DFT results

When K2NaIrF6 (I4/m) is calculated with r2SCAN meta-GGA, the cell volume per atom is 14.7 Å³ per atom.
We ran r2SCAN meta-GGA on WIr5 (Cmmm) and found that its cell volume per atom is 14.4 Å³ per atom.
We ran r2SCAN+U on KU3O9 (Cmmm) and found that its cell volume per atom is 18.1 Å³ per atom.
We ran r2SCAN meta-GGA on Eu2SiO4(CO3) (P-1) and found that its cell volume per atom is 11.9 Å³ per atom.
We ran r2SCAN+U+rVV10 on (H3O)Cr(H5O2)F5·2H2O (Pc) and found that its cell volume per atom is 8.3 Å³ per atom.
When Ca3N2 (calcium nitride) (Pbcn) is calculated with r2SCAN meta-GGA, the cell volume per atom is 17.4 Å³ per atom.
We ran r2SCAN+U on Ba2CuAlF9 (P21) and found that its cell volume per atom is 14.0 Å³ per atom.
We ran r2SCAN meta-GGA on Sr2Pd5Zn4 (Fmmm) and found that its cell volume per atom is 19.5 Å³ per atom.
When Ag3Br5 (P-1) is calculated with r2SCAN+rVV10, the cell volume per atom is 26.7 Å³ per atom.
When TlBaScF6 (P312) is calculated with r2SCAN meta-GGA, the cell volume per atom is 19.5 Å³ per atom.
When V2CoPd6 (Fmmm) is calculated with r2SCAN meta-GGA, the cell volume per atom is 14.2 Å³ per atom.
When Zr2NH2 (P-3m1) is calculated with r2SCAN meta-GGA, the cell volume per atom is 10.2 Å³ per atom.
When Na7H5O (Cmcm) is calculated with r2SCAN meta-GGA, the cell volume per atom is 14.0 Å³ per atom.
We ran r2SCAN meta-GGA on Ni12Sn3Te (P4/mmm) and found that its cell volume per atom is 12.6 Å³ per atom.
We ran r2SCAN+rVV10 on LaGdCl3 (C2/m) and found that its cell volume per atom is 28.4 Å³ per atom.
We ran r2SCAN+U on NaCu2SnF8 (Cmmm) and found that its cell volume per atom is 13.3 Å³ per atom.
When C8H14N4NiO8 (C2/c) is calculated with r2SCAN+rVV10, the cell volume per atom is 8.0 Å³ per atom.
When LaNiAl4 (Cmcm) is calculated with r2SCAN meta-GGA, the cell volume per atom is 18.4 Å³ per atom.
We ran r2SCAN meta-GGA on Na2CuAlAs2 (Ibam) and found that its cell volume per atom is 19.6 Å³ per atom.
We ran r2SCAN meta-GGA on Zn4MnS5 (Cm) and found that its cell volume per atom is 20.0 Å³ per atom.
We ran r2SCAN+rVV10 on La6YS8 (Fm-3m) and found that its cell volume per atom is 26.4 Å³ per atom.
We ran r2SCAN+rVV10 on CrNb3Te6 (P6322) and found that its cell volume per atom is 24.8 Å³ per atom.
When KCu2Mg2V3O12 (C2/c) is calculated with r2SCAN meta-GGA, the cell volume per atom is 12.2 Å³ per atom. Measurements on it find a volume of 12.31 Å³/atom (diffraction).
We ran r2SCAN meta-GGA on Zr2CuGe (P21/m) and found that its cell volume per atom is 18.3 Å³ per atom.
When SrCu2S2 (I4/mmm) is calculated with r2SCAN meta-GGA, the cell volume per atom is 17.8 Å³ per atom.
When WFeB (P-62m) is calculated with r2SCAN meta-GGA, the cell volume per atom is 10.4 Å³ per atom.
When AgSbOS (P21) is calculated with r2SCAN meta-GGA, the cell volume per atom is 21.6 Å³ per atom.
When NaAg2AsO4 (I-42m) is calculated with r2SCAN meta-GGA, the cell volume per atom is 15.0 Å³ per atom.
When LaZn5 (Cmmm) is calculated with r2SCAN meta-GGA, the cell volume per atom is 19.0 Å³ per atom. As measured, LaZn5 (P6/mmm) has a volume of 18.36 Å³/atom (296 K, diffraction).
We ran r2SCAN meta-GGA on ScAl2Ge (P4/mmm) and found that its cell volume per atom is 17.3 Å³ per atom.
When Ag6PuF12 (R-3) is calculated with r2SCAN meta-GGA, the cell volume per atom is 15.8 Å³ per atom.
We ran r2SCAN+rVV10 on AgNb2S4 (P3m1) and found that its cell volume per atom is 18.8 Å³ per atom.